Simulation summary

Mg3Cd2HgSe6 [P3m1] by MACE-MPA-0 (machine-learned potential) => volume 28.8 Å³/atom
Sc₂Pt₈As [P4/mmm] by SevenNet-l3i5 (machine-learned potential) => formation energy -0.85 eV/atom
Ti₂MoCN₂ [I4mm], at 8 GPa by DFT (PBEsol) => density of states within about 0.4 eV of the Fermi level 0.424 states/eV per atom
KLaSn₂O₆ [I-42m], +2% biaxial strain in the (001) plane, other dimensions held by DFT (PBEsol) => energy relative to the unstrained cell 10.14 meV/atom, mean in-plane stress, positive in tension 6.194 GPa
Ag₂CdGeS₂Se₂ [Fmm2] by SevenNet-0 (machine-learned potential) => volume 25.6 Å³/atom
Ni6Al5Pb [Cmmm] by DFT (PBEsol) => density of states within about 0.4 eV of the Fermi level 0.412 states/eV per atom, shear modulus (Hill average) 53.74 GPa, Young's modulus (Hill average) 144.7 GPa, Poisson's ratio (Hill average) 0.347, longitudinal speed of sound in a polycrystal 5.483 km/s, transverse speed of sound in a polycrystal 2.656 km/s
AgSbF₄ [Pmn2₁] by DFT (PBEsol) => lattice constant a 3.657 Å, lattice constant b 6.065 Å, lattice constant c 7.429 Å, density 6.159 g/cm³, mean distance to the nearest neighbour 2.206 Å
CS₁₄ [R-3m], at 1 GPa by PET-MAD-S 1.6+D3(BJ) (machine-learned potential) => volume 23.7 Å³/atom; vs lab value: CS14 (R-3m) at ambient pressure: volume 25.30 Å³/atom (diffraction)